Simulation summary

* tin lead silicide Sn₂PbSi (R3m), +2% uniaxial strain parallel to [0001]: DFT (r2SCAN) near-Fermi-level density of states (DOS, window half-width ≈ 0.2 eV) 0.102 states/eV per atom, energy difference ΔE with respect to the unstrained lattice 3.162 meV/atom, tension-positive uniaxial stress 1.544 GPa
* titanium palladium silicide TiPdSi₂ (Pmc2₁), biaxially strained by +1% in the (100) plane, cell otherwise fixed: LDA (VWN) near-Fermi-level density of states (DOS, window half-width ≈ 0.2 eV) 0.441 states/eV per atom
* intermetallic Mo₆RuNi (Pm3̄), -4.5% strain along the [001] axis, no transverse cell relaxation: DFT-LDA near-Fermi-level density of states (DOS, window half-width ≈ 0.2 eV) 1.222 states/eV per atom
* zirconium platinum selenide ZrPt₂Se₆ (P3̄m1), -2% uniaxial strain parallel to [11̄00]: DFT-LDA near-Fermi-level density of states (DOS, window half-width ≈ 0.2 eV) 0.159 states/eV per atom
* lanthanum lead hafnium oxide La₂PbHfO₆ (P4/mmm): DFT (PBE) (remark: doubtful) near-Fermi-level density of states (DOS, window half-width ≈ 0.2 eV) 0.677 states/eV per atom
* intermetallic PtCu (P6̄m2): DFT (PBE) (remark: doubtful) near-Fermi-level density of states (DOS, window half-width ≈ 0.2 eV) 0.445 states/eV per atom
* CsCl-type RuAl: DFT-LDA near-Fermi-level density of states (DOS, window half-width ≈ 0.2 eV) 0.784 states/eV per atom, mean Fermi speed 5.640 10⁵ m/s
* β-V₂N (P3̄1m), +1% strain along the [112̄0] axis, no transverse cell relaxation: revPBE near-Fermi-level density of states (DOS, window half-width ≈ 0.2 eV) 0.555 states/eV per atom
* delta-AuSn (P63/mmc), at 4 GPa: DFT (PBE) near-Fermi-level density of states (DOS, window half-width ≈ 0.2 eV) 0.322 states/eV per atom, mean Fermi speed 11.66 10⁵ m/s
* hafnium phosphide Hf₂P (P6̄2m): DFT (PBE) near-Fermi-level density of states (DOS, window half-width ≈ 0.2 eV) 0.652 states/eV per atom
* MnRhAsBi (P3m1): SCAN near-Fermi-level density of states (DOS, window half-width ≈ 0.2 eV) 0.343 states/eV per atom, mean Fermi speed 6.557 10⁵ m/s, spin polarization near the Fermi level 46.12 %, maximum local spin moment 4.021 μ_B
* intermetallic Mg₂ZnPb₂ (P2/c), same cell size and shape as Mg₂ZnSn₂: DFT (r2SCAN) (remark: doubtful) near-Fermi-level density of states (DOS, window half-width ≈ 0.2 eV) 0.405 states/eV per atom
* manganese iron arsenide MnFeAs (P6̄2m): DFT (r2SCAN) (remark: doubtful) near-Fermi-level density of states (DOS, window half-width ≈ 0.2 eV) 0.375 states/eV per atom, spin polarization near the Fermi level 37.82 %
* L12 Ni₃Fe: DFT (r2SCAN) near-Fermi-level density of states (DOS, window half-width ≈ 0.2 eV) 0.589 states/eV per atom, mean Fermi speed 3.838 10⁵ m/s, spin polarization near the Fermi level -57.29 %, maximum local spin moment 3.142 μ_B [experiment: ordered moment 2.97 μB (for Fe, neutron diffraction)]
* ZrTa2NbN4 (P2/m): DFT-LDA near-Fermi-level density of states (DOS, window half-width ≈ 0.2 eV) 0.389 states/eV per atom
* tantalum niobium silicide Ta₂NbSi₆ (C222), [100]–[001] shear strain: +6.75%: DFT (PBE) near-Fermi-level density of states (DOS, window half-width ≈ 0.2 eV) 0.379 states/eV per atom, energy difference ΔE with respect to the unstrained lattice 28.83 meV/atom, shearing stress (τ) 9.142 GPa
* nickel silver copper germanide Ni₃AgCu₂Ge₂ (Pmm2), same cell size and shape as Ni₃AgCu₂Sn₂: DFT (PBE) near-Fermi-level density of states (DOS, window half-width ≈ 0.2 eV) 0.796 states/eV per atom
* manganese aluminum carbide Mn₃AlC (Pm3̄m): DFT (PBEsol) near-Fermi-level density of states (DOS, window half-width ≈ 0.2 eV) 0.729 states/eV per atom, spin polarization near the Fermi level -37.75 %, maximum local spin moment 1.275 μ_B [experiment: ordered moment 1.25 μB (perovskite type, for Mn)]
* CdSnSTe (Amm2): MS2 near-Fermi-level density of states (DOS, window half-width ≈ 0.2 eV) 0.182 states/eV per atom, mean Fermi speed 4.799 10⁵ m/s
* cesium tungsten chloride Cs₂WCl₆ (Fm3̄m), same cell size and shape as Rb₂WCl₆: DFT (r2SCAN) near-Fermi-level density of states (DOS, window half-width ≈ 0.2 eV) 1.278 states/eV per atom, Hill-averaged shear modulus G_H 10.07 GPa, Hill-averaged Young's modulus 26.37 GPa, C11 31.95 GPa, C12 18.68 GPa, C44 13.31 GPa
* lead mercury selenide Pb₃HgSe₄ (R3m), same cell size and shape as Cd₃HgSe₄: DFT-LDA (remark: doubtful) near-Fermi-level density of states (DOS, window half-width ≈ 0.2 eV) 0.299 states/eV per atom
* strontium silicide SrSi₂ (I4/mmm): DFT (r2SCAN) near-Fermi-level density of states (DOS, window half-width ≈ 0.2 eV) 0.370 states/eV per atom, mean Fermi speed 5.071 10⁵ m/s, C11 47.58 GPa, C12 15.35 GPa, C13 -4.48 GPa, C33 118.9 GPa
* intermetallic ZrRh (Pm3̄m): DFT (PBE) near-Fermi-level density of states (DOS, window half-width ≈ 0.2 eV) 0.971 states/eV per atom, mean Fermi speed 5.391 10⁵ m/s
* barium titanium tantalum oxide Ba₂TiTaO₆ (P4/mmm), [100]–[001] shear strain: +3.38%: DFT-LDA near-Fermi-level density of states (DOS, window half-width ≈ 0.2 eV) 0.228 states/eV per atom
* titanium chromium antimonide TiCrSb₂ (P3̄m1): DFT (PBE) (remark: doubtful) near-Fermi-level density of states (DOS, window half-width ≈ 0.2 eV) 0.501 states/eV per atom, spin polarization near the Fermi level -11.85 %
* intermetallic Mn₂NiCo (Pmm2): SCAN near-Fermi-level density of states (DOS, window half-width ≈ 0.2 eV) 1.092 states/eV per atom, mean Fermi speed 2.061 10⁵ m/s, spin polarization near the Fermi level 9.57 %, maximum local spin moment 2.979 μ_B
* C11b Cr₂Al (I4/mmm), +2% strain along the [110] axis, no transverse cell relaxation: LDA (VWN) near-Fermi-level density of states (DOS, window half-width ≈ 0.2 eV) 0.892 states/eV per atom, mean Fermi speed 2.593 10⁵ m/s
* strontium bismuth niobium oxide Sr₂BiNbO₆ (P4/mmm): DFT (r2SCAN) near-Fermi-level density of states (DOS, window half-width ≈ 0.2 eV) 0.121 states/eV per atom
* orthorhombic PtSi (Pnma): PW91 near-Fermi-level density of states (DOS, window half-width ≈ 0.2 eV) 0.234 states/eV per atom
* intermetallic IrCu₃ (Cmmm), external pressure of 4 GPa: DFT (PBEsol) near-Fermi-level density of states (DOS, window half-width ≈ 0.2 eV) 0.541 states/eV per atom, mean Fermi speed 5.179 10⁵ m/s
* Sn2AlBiO6 (Fm-3m): DFT (PBE) near-Fermi-level density of states (DOS, window half-width ≈ 0.2 eV) 0.044 states/eV per atom
* L10 NiZn (P4/mmm), -0.8% equibiaxial strain in (001): DFT (PBE) near-Fermi-level density of states (DOS, window half-width ≈ 0.2 eV) 0.320 states/eV per atom, mean Fermi speed 7.206 10⁵ m/s, energy difference ΔE with respect to the unstrained lattice 0.555 meV/atom, average in-plane stress (tensile positive) -0.789 GPa